First-principles data

compound & space group & theory & heat of formation [eV atom⁻¹] & experiment \\
\hline
Ge2 Na2 Se6 Zn1 & I4/mcm, no. 140 & PBE+D3 & -0.61 & - \\
H2 Mg7 O16 Si4 & C2, no. 5 & r2SCAN+rVV10 & -2.89 & - \\
cubic potassium tantalum oxide & - & HSE06 & -2.74 & formation enthalpy = -1408 kJ/mol, or -2.919 eV/atom (perovskite, powder, calorimetry) \\
Heusler Ru₂HfSn & Fm3̄m, no. 225 & GGA-PBE & -0.59 & - \\